At the Stillinger-Weber (force field) level, HgZnS2 (P63mc) (remark: without LO-TO splitting) shows a top optical phonon of 449 cm⁻¹.
At the PBE level, a two-dimensional crystal of Fe2AsCl (-0.8% uniaxial strain along a shortest lattice vector) shows a net moment of 1.17 μB per atom.
According to LDA (VWN), monoclinic Mg10TlIn (C2, no. 5) (-3.6% biaxial strain in the (001) plane) has a theoretical band gap of 0.00 eV.
According to PBEsol, HgCdSTe (P3m1) (+1.5% uniaxial strain along [11-20]) (remark: without LO-TO splitting) has a top optical phonon of 239 cm⁻¹.
At the PBEsol level, orthorhombic PbTiO2Te (Pmm2, no. 25) shows a density of states within about 0.2 eV of the Fermi level of 0.111 states/eV per atom.
According to PBE+U, orthorhombic NaTlCr4O8 (Pmmn, no. 59) has an energy of formation of -2.06 eV per atom.
According to revPBE, zinc-blende GaAs (F-43m) (-3% biaxial strain in the (001) plane) has a theoretical band gap of 0.20 eV. When unstrained GaAs (F-43m) is measured, the band gap is 1.43 eV (bulk).
According to HSE06@PBE, orthorhombic ZrP2S6 (Fdd2, no. 43) (+1.2% biaxial strain in the (100) plane) has a theoretical smallest direct gap of 3.230 eV.
At the TPSS level, B2 ScRu (Pm-3m) (at 4 GPa) shows a volume of 15.9 Å³ per atom. In experiments on ScRu (Pm-3m) at ambient pressure, the volume is 16.43 Å³/atom (diffraction).
According to PBE, rhombohedral Mg2Cd2SeTe3 (R3m, no. 160) has a hole mass (harmonic mean over directions) of 0.293 m_e, a shear modulus (Hill average) of 13.12 GPa, a Young's modulus (Hill average) of 35.17 GPa, an elastic constant C11 of 57.60 GPa and an elastic constant C12 of 27.64 GPa.
According to PBEsol, Ag3Cu3In2 (Pmm2) (-1% uniaxial strain along [100]) has a lattice constant a of 2.883 Å, a lattice constant b of 8.520 Å, a lattice constant c of 5.376 Å, a density of 9.353 g/cm³, a mean distance to the nearest neighbour of 2.652 Å and a shortest distance from Ag to its first shell of neighbours of 2.604 Å.
According to PBEsol, orthorhombic Pt2GaSb (Pmn2_1, no. 31) has a lattice constant a of 3.824 Å, a lattice constant b of 6.007 Å, a lattice constant c of 6.158 Å, a density of 13.66 g/cm³, a mean distance to the nearest neighbour of 2.582 Å and a shortest distance from Sb to its first shell of neighbours of 2.660 Å.
According to PBEsol, trigonal Sc2Al3BN6 (P3m1, no. 156) has a theoretical smallest direct gap of 2.423 eV.
According to HSE06@PBE, Cd6STe5 (Cm) has a theoretical band gap of 1.10 eV.
At the MACE-MPA-0 (machine-learned potential) level, rhombohedral ZnSnCl6 (R-3, no. 148) shows a volume of 25.2 Å³ per atom.
At the PBEsol+D3(BJ) level, cubic double perovskite caesium silver indium bromide (at 6 GPa) shows a volume of 27.5 Å³ per atom.